Simulation summary

Calculations on intermetallic Ta3Sn (Pm-3n) (-1.2% (001) biaxial strain) with r2SCAN+SOC yield a computed band gap of 0.0 eV. Experiment gives unstrained Ta3Sn (A15, Pm-3n) a band gap of 0 eV (a metal, no gap). Calculations on Ti2AlSiGe (Imm2) with HSE06 yield an elastic Debye temperature of 553.1 K. With HSE06, we obtain for SrBiAsO6 (P312) a computed smallest direct gap of 3.497 eV. With HSE06, we obtain for the copper tungsten bromide Cu2WBr6 (R-3) (remark: doubtful) a computed band gap of 0.7 eV. Calculations on the indium bismuth telluride InBiTe2 (R-3m) with PET-MAD-S 1.6 (machine-learned potential) yield a bulk modulus of 32 GPa. With r2SCAN, we obtain for intermetallic Ti2Rh (I4/mmm) (+0.5% (100) biaxial strain) (remark: without LO-TO splitting) a top optical phonon of 348 cm-1. Calculations on CuTlTe2 (I-42d) with PBEsol (remark: without LO-TO splitting) yield a top optical phonon of 183 cm-1. Calculations on the titanium niobium vanadium nitride Ti2Nb2VN5 (P3m1) with PBEsol yield a density of states within about 0.2 eV of the Fermi level of 0.503 states/eV per atom, a shear modulus (Hill average) of 200.7 GPa, a Young's modulus (Hill average) of 495.7 GPa, an elastic constant C11 of 566.8 GPa, an elastic constant C12 of 191.0 GPa and an elastic constant C13 of 122.1 GPa. Calculations on intermetallic Cu3Sn (Immm) with AM05 yield a density of states within about 0.4 eV of the Fermi level of 0.238 states/eV per atom. With LDA+SOC, we obtain for the cesium copper carbide CsCuC2 (P4/mmm) a computed smallest direct gap of 1.373 eV. Calculations on the zirconium aluminum carbide Zr6AlC (R-3) with PBEsol yield an energy of formation of -0.3 eV/atom. With HSE06+D3, we obtain for ScHAt2 (P63/mmc) (remark: without LO-TO splitting) a top optical phonon of 878 cm-1. With rev-vdW-DF2, we obtain for CuAgBr2Cl2 (C2) (remark: not the ground state; doubtful: it includes the strain energy of another functional's geometry) an energy of mixing from AgBrCl and CuBrCl in the P2/m structure of 2.139 meV/atom. With r2SCAN, we obtain for GaSc3AlN5 (P1) (remark: doubtful) a mean electron mass of 1.42 m_e. With PBEsol, we obtain for ZrIr2In (Pmmm) a lowest optical phonon at the zone centre (negative if imaginary) of 99.46 cm⁻¹, an electron-phonon coupling constant λ of 0.273 and an electrons' mean free path at 300 K of 17.05 nm. With r2SCAN+rVV10, we obtain for 1T-TaSe2 (uniaxial [1-100] strain of -2%) a density of states within about 0.2 eV of the Fermi level of 0.491 states/eV per atom, a mean Fermi velocity of 5.483 10⁵ m/s, an energy relative to the unstrained cell of 3.942 meV/atom and a uniaxial stress, positive in tension of -2.904 GPa. With HISS+SOC, we obtain for LaThN2I (P21/m) a lowest optical phonon at the zone centre (negative if imaginary) of 33.92 cm⁻¹. Calculations on intermetallic Au5InAl4 (P4/mmm) with LDA (remark: doubtful: it includes the strain energy of another functional's geometry) yield an energy of formation of -0.3 eV/atom. Calculations on Sb4SSeTe4 (Pm) with BEEF-vdW yield a volume of 33 Å³/atom. With LDA, we obtain for Ba4As2BrI (R-3m) a lowest optical phonon at the zone centre (negative if imaginary) of 35.33 cm⁻¹. With AM05, we obtain for the indium antimonide InSb (I41/amd) a density of states within about 0.2 eV of the Fermi level of 0.529 states/eV per atom. With PBEsol, we obtain for BaLaBS4 (C2/m) a lowest optical phonon at the zone centre (negative if imaginary) of 66.28 cm⁻¹, a mean electronic relative permittivity of 5.966 and a long-wavelength refractive index (mean over directions) of 2.443. With RPA@r2SCAN, we obtain for the cesium gold sulfide CsAuS3 (C2/c) an energy of formation of -0.6 eV/atom. With r2SCAN, we obtain for β-MoNi4 a volume of 11 Å³/atom. As measured, MoNi4 (I4/m) has a volume of 11.66 Å³/atom (diffraction).